Computed values

monoclinic ordered W0.25Mo0.75O3 (Pm, #6) by r2SCAN+rVV10 (remark: doubtful: it includes the strain energy of another functional's geometry) → formation energy -2.10 eV/atom
orthorhombic CrLaO3, ferromagnetic by GGA-PBE → formation energy -2.76 eV/atom [measured: CrLaO3 (Pnma): formation enthalpy = -1536 kJ/mol, or -3.184 eV/atom (298.15 K, from solid-state cell emf measured at 875-1175 K)]